At the PBEsol+SOC level, brannerite-type MnV2O6 [C2/m] shows a largest spin moment on one atom of 4.237 μB and a largest orbital moment on one atom, in size of 0.003 μB.
According to mBJ, CsOsF6 [R-3m] (on the lattice of FrOsF6) has a largest spin moment on one atom of 2.604 μB.
According to r2SCAN+D3(BJ), CuSeO3 [P-1, no. 2] (at 8 GPa) (remark: not the ground state) has a largest spin moment on one atom of 0.668 μB. In the lab, CuSeO3 (monoclinic, P21/c) at ambient pressure shows an ordered moment of 0.46 μB (for Cu, 1.5 K, neutron diffraction).
At the DFT-r2SCAN level, Tl2MnCl5Br [I4mm] (on the lattice of Cs2MnCl5Br) shows a largest spin moment on one atom of 3.039 μB.
According to PBEsol+SOC, MoWOF8 [Cm] has a largest spin moment on one atom of 1.311 μB and a largest orbital moment on one atom, in size of 0.118 μB.
At the HISS level, MnSnBr6 [R-3, no. 148] shows a largest spin moment on one atom of 4.707 μB.
At the DFT-HSE06 level, Ba2RuInO6 [Fm-3m, no. 225] (+0.5% biaxial strain in the (111) plane) (remark: not the ground state) shows a largest spin moment on one atom of 1.831 μB, an energy relative to the unstrained cell of 0.631 meV/atom and a mean in-plane stress, positive in tension of 1.464 GPa.
According to r2SCAN+rVV10, Ba3NiO4 [R-3c, no. 167] has a largest spin moment on one atom of 1.369 μB.
At the N12 level, Cu2SnSiO6 [Pmm2, no. 25] (+2.25% shear strain between [100] and [010]) (remark: not the ground state) shows a largest spin moment on one atom of 0.578 μB, an energy relative to the unstrained cell of 0.417 meV/atom and a shear stress of 0.429 GPa.
According to HSE06+D3(BJ), CuSiO3 [Pmma, no. 51] (-1% biaxial strain in the (001) plane) (remark: not the ground state) has a largest spin moment on one atom of 0.776 μB, an energy relative to the unstrained cell of 1.386 meV/atom and a mean in-plane stress, positive in tension of -1.986 GPa.
At the r2SCAN+rVV10 level, TiV2MoO6 [R3, no. 146] (+1.2% biaxial strain in the (11-20) plane) (remark: doubtful) shows a largest spin moment on one atom of 1.727 μB.
According to PBEsol+U, CsRb3Ni2O4 [Amm2, no. 38] has a largest spin moment on one atom of 1.455 μB.